Calculated properties

When otavite (cadmium(II) carbonate) is calculated with PBE, the static dielectric constant is 10.

Experiment gives Hf0.5Zr0.5O2 (ferroelectric orthorhombic, Pca21) a static permittivity of 40 (film, 10 nm, C-V measurement). When hafnium zirconate (P2₁/m) (lattice fixed to that of HfTiO₄) is calculated with r2SCAN, the static dielectric constant is 7.